Calculated properties

When beta-zinc pyrovanadate in #12 (under biaxial strain of +1% in the (010) plane) is calculated with DFT (PBEsol), the V/N is 12.1 Å³ per atom. As measured, unstrained Zn2V2O7 (C2/m) has a volume of 12.71 Å³/atom (diffraction). When tetragonal Cs6CdZnBr10 in #121 is calculated with HSE06@PBE, the computed electronic band gap is 4.42 eV. When monoclinic Hf3SiO8 in #10 is calculated with DFT (PBEsol), the ΔH_f is -3.33 eV per atom. We ran DFT (PBE) on orthorhombic Sn3SiO8 in #47 and found that its unit-cell edge length a is 3.117 Å, its unit-cell edge length b is 6.584 Å, its c lattice constant is 6.704 Å, its ρ_calc is 6.183 g/cm^3, its average nearest-neighbor distance is 1.968 Å and its shortest Si–X distance (X in the first shell) is 1.862 Å.